[DFT (r2SCAN)] SrLa7Cu4Sn4O24 (Pm): volume per atom = 12.9 Å3/atom
[DFT (r2SCAN)] ordered Mg0.5Zn0.5SiAs2 (I-4): volume per atom = 22.4 Å3/atom
[PBE0] HfSnO4 (P2/c): volume per atom = 12.1 Å3/atom
[r2SCAN+rVV10] hexagonal GaS: volume per atom = 21.5 Å3/atom [experimental value: volume = 21.57 Å³/atom (diffraction)]
[hybrid DFT (HSE06)] ZrAg2Cs2Te4 (C222): volume per atom = 38.1 Å3/atom [experimental value: volume = 35.74 Å³/atom (diffraction)]
[DFT (r2SCAN)] Co13Y3B2 (P6/mmm): volume per atom = 12.8 Å3/atom
[r2SCAN+rVV10] BiIn7Rb2 (P-4m2): volume per atom = 31.5 Å3/atom
[DFT (r2SCAN)] Rh5V2Ge (P4/mmm): volume per atom = 13.6 Å3/atom
[r2SCAN+rVV10] uzonite (As4S5): volume per atom = 25.2 Å3/atom [experimental value: volume = 25.16 Å³/atom (diffraction)]
[DFT (r2SCAN)] HfLaF7 (P2_1): volume per atom = 17.3 Å3/atom
[r2SCANh] rock-salt BiLu: volume per atom = 29.8 Å3/atom
[DFT (r2SCAN)] OsZrP (P-62m): volume per atom = 15.3 Å3/atom